Simulation summary

Within AFQMC on cohesion (with the RPA's size correction), ordered Ba$_{0.5}$Sr$_{0.5}$O [R$\bar{3}$m] is found to have an AFQMC atomization energy per atom of 5.124 eV atom⁻¹ and a correlation fraction of the cohesive energy (E$_{coh}$^corr/E$_{coh}$) of 38 %.
beta-tellurium(VI) oxide was studied in AFQMC on cohesion (with the RPA's size correction), where its AFQMC atomization energy per atom equals 3.56 eV atom⁻¹ and its correlation fraction of the cohesive energy (E$_{coh}$^corr/E$_{coh}$) equals 70 %.
In2Ti2O7 [C2/m] was studied in AFQMC on cohesion (with the RPA's size correction), where its AFQMC atomization energy per atom equals 5.645 eV atom⁻¹ and its correlation fraction of the cohesive energy (E$_{coh}$^corr/E$_{coh}$) equals 42 %.
Within AFQMC on cohesion (with the RPA's size correction), wurtzite gallium monoarsenide [P6$_3$mc] is found to have an AFQMC atomization energy per atom of 3.387 eV atom⁻¹ and a correlation fraction of the cohesive energy (E$_{coh}$^corr/E$_{coh}$) of 49 %. Experiment gives GaAs (zincblende, F-43m) a cohesive energy of 3.25 eV per atom.
MgIn$_2$GeN$_4$ [I$\bar{4}$] was studied in AFQMC on cohesion (with the RPA's size correction), where its AFQMC atomization energy per atom equals 4.164 eV atom⁻¹ and its correlation fraction of the cohesive energy (E$_{coh}$^corr/E$_{coh}$) equals 52 %.
MgGa2Se4 [I-4] was studied in AFQMC on cohesion (with the RPA's size correction), where its AFQMC atomization energy per atom equals 3.512 eV atom⁻¹ and its correlation fraction of the cohesive energy (E$_{coh}$^corr/E$_{coh}$) equals 39 %.
Within AFQMC on cohesion (with the RPA's size correction), zinc-blende aluminium arsenide [F$\bar{4}$3m] is found to have an AFQMC atomization energy per atom of 3.90 eV atom⁻¹ and a correlation fraction of the cohesive energy (E$_{coh}$^corr/E$_{coh}$) of 40.6 %. Experimentally, it has a cohesive energy of 3.82 eV per atom (with the zero-point energy taken out).
Ba2OTe [P4/nmm] was studied in AFQMC on cohesion (with the RPA's size correction), where its AFQMC atomization energy per atom equals 4.44 eV atom⁻¹ and its correlation fraction of the cohesive energy (E$_{coh}$^corr/E$_{coh}$) equals 36 %.
Within AFQMC on cohesion (with the RPA's size correction), altaite (lead monotelluride) is found to have an AFQMC atomization energy per atom of 3.265 eV atom⁻¹ and a correlation fraction of the cohesive energy (E$_{coh}$^corr/E$_{coh}$) of 60 %. In experiments on PbTe (Fm-3m), the cohesive energy is 465 kJ/mol, or 2.41 eV per atom (heats of formation).
Within AFQMC on cohesion (with the RPA's size correction), Ca$_2$MgO$_3$ [P$\bar{3}$m1] is found to have an AFQMC atomization energy per atom of 5.31 eV atom⁻¹ and a correlation fraction of the cohesive energy (E$_{coh}$^corr/E$_{coh}$) of 33 %.
thallium indium selenide [R$\bar{3}$m] was studied in AFQMC on cohesion (with the RPA's size correction), where its AFQMC atomization energy per atom equals 3.19 eV atom⁻¹ and its correlation fraction of the cohesive energy (E$_{coh}$^corr/E$_{coh}$) equals 51.5 %.
Within AFQMC on cohesion (with the RPA's size correction), Hg$_3$BeS$_4$ [I$\bar{4}$2m] is found to have an AFQMC atomization energy per atom of 2.624 eV atom⁻¹ and a correlation fraction of the cohesive energy (E$_{coh}$^corr/E$_{coh}$) of 48 %.
Within AFQMC on cohesion (with the RPA's size correction), Rb$_2$CaCl$_4$ [I4/mmm] is found to have an AFQMC atomization energy per atom of 3.734 eV atom⁻¹ and a correlation fraction of the cohesive energy (E$_{coh}$^corr/E$_{coh}$) of 23 %.
Within AFQMC on cohesion (with the RPA's size correction), CsBrO4 [I41/amd] is found to have an AFQMC atomization energy per atom of 2.65 eV atom⁻¹ and a correlation fraction of the cohesive energy (E$_{coh}$^corr/E$_{coh}$) of 83 %.
C3A [I4/mmm] was studied in AFQMC on cohesion (with the RPA's size correction), where its AFQMC atomization energy per atom equals 5.891 eV atom⁻¹ and its correlation fraction of the cohesive energy (E$_{coh}$^corr/E$_{coh}$) equals 31 %.
Within AFQMC on cohesion (with the RPA's size correction), Rb2NaP [P63/mmc] is found to have an AFQMC atomization energy per atom of 1.85 eV atom⁻¹ and a correlation fraction of the cohesive energy (E$_{coh}$^corr/E$_{coh}$) of 59.8 %.
Within AFQMC on cohesion (with the RPA's size correction), CdI2-type SiS2 [P-3m1] is found to have an AFQMC atomization energy per atom of 4.27 eV atom⁻¹ and a correlation fraction of the cohesive energy (E$_{coh}$^corr/E$_{coh}$) of 48 %. Experimentally, SiS2 (Ibam) has a cohesive energy of 4.21 eV per atom (heats of formation).
Within AFQMC on cohesion (with the RPA's size correction), K$_2$SrBe$_2$F$_8$ [R$\bar{3}$m] is found to have an AFQMC atomization energy per atom of 4.94 eV atom⁻¹ and a correlation fraction of the cohesive energy (E$_{coh}$^corr/E$_{coh}$) of 23 %.
SnS2 [R-3m] was studied in AFQMC on cohesion (with the RPA's size correction), where its AFQMC atomization energy per atom equals 3.656 eV atom⁻¹ and its correlation fraction of the cohesive energy (E$_{coh}$^corr/E$_{coh}$) equals 52 %. Experiment gives SnS2 (P-3m1) a cohesive energy of 3.49 eV per atom (heats of formation).
Ba$_2$Ca(BO$_3$)$_2$ [C2/m] was studied in AFQMC on cohesion (with the RPA's size correction), where its AFQMC atomization energy per atom equals 6.26 eV atom⁻¹ and its correlation fraction of the cohesive energy (E$_{coh}$^corr/E$_{coh}$) equals 29 %.
Rb$_2$SiCl$_6$ [Fm$\bar{3}$m] was studied in AFQMC on cohesion (with the RPA's size correction), where its AFQMC atomization energy per atom equals 3.448 eV atom⁻¹ and its correlation fraction of the cohesive energy (E$_{coh}$^corr/E$_{coh}$) equals 34 %.
Within AFQMC on cohesion (with the RPA's size correction), lithium calcium orthosilicate [I$\bar{4}$2m] is found to have an AFQMC atomization energy per atom of 5.56 eV atom⁻¹ and a correlation fraction of the cohesive energy (E$_{coh}$^corr/E$_{coh}$) of 30 %.
Within AFQMC on cohesion (with the RPA's size correction), RaSrNI [R$\bar{3}$m] is found to have an AFQMC atomization energy per atom of 3.542 eV atom⁻¹ and a correlation fraction of the cohesive energy (E$_{coh}$^corr/E$_{coh}$) of 50 %.
SrAgP [P6$_3$/mmc] was studied in AFQMC on cohesion (with the RPA's size correction), where its AFQMC atomization energy per atom equals 3.46 eV atom⁻¹ and its correlation fraction of the cohesive energy (E$_{coh}$^corr/E$_{coh}$) equals 49.6 %.
Within AFQMC on cohesion (with the RPA's size correction), scheelite-type strontium molybdate(VI) [I4$_1$/a] is found to have an AFQMC atomization energy per atom of 5.87 eV atom⁻¹ and a correlation fraction of the cohesive energy (E$_{coh}$^corr/E$_{coh}$) of 48.9 %.
K$_2$HgSnSe$_4$ [I$\bar{4}$2m] was studied in AFQMC on cohesion (with the RPA's size correction), where its AFQMC atomization energy per atom equals 2.88 eV atom⁻¹ and its correlation fraction of the cohesive energy (E$_{coh}$^corr/E$_{coh}$) equals 45 %.
Na2CuP [Cmcm] was studied in AFQMC on cohesion (with the RPA's size correction), where its AFQMC atomization energy per atom equals 2.811 eV atom⁻¹ and its correlation fraction of the cohesive energy (E$_{coh}$^corr/E$_{coh}$) equals 54 %.
Within AFQMC on cohesion (with the RPA's size correction), calcium carbodiimide [R$\bar{3}$m] is found to have an AFQMC atomization energy per atom of 5.71 eV atom⁻¹ and a correlation fraction of the cohesive energy (E$_{coh}$^corr/E$_{coh}$) of 36 %.
Within AFQMC on cohesion (with the RPA's size correction), NaSrAs [P-62m] is found to have an AFQMC atomization energy per atom of 2.90 eV atom⁻¹ and a correlation fraction of the cohesive energy (E$_{coh}$^corr/E$_{coh}$) of 41.6 %.
fluorite calcium difluoride was studied in AFQMC on cohesion (with the RPA's size correction), where its AFQMC atomization energy per atom equals 5.451 eV atom⁻¹ and its correlation fraction of the cohesive energy (E$_{coh}$^corr/E$_{coh}$) equals 23 %. As measured, it has a cohesive energy of 372.6 kcal/mol.
Be2Si2As3P [C2] was studied in AFQMC on cohesion (with the RPA's size correction), where its AFQMC atomization energy per atom equals 3.96 eV atom⁻¹ and its correlation fraction of the cohesive energy (E$_{coh}$^corr/E$_{coh}$) equals 42 %.
Ga$_2$GeTe [I$\bar{4}$2d] was studied in AFQMC on cohesion (with the RPA's size correction), where its AFQMC atomization energy per atom equals 3.31 eV atom⁻¹ and its correlation fraction of the cohesive energy (E$_{coh}$^corr/E$_{coh}$) equals 47.2 %.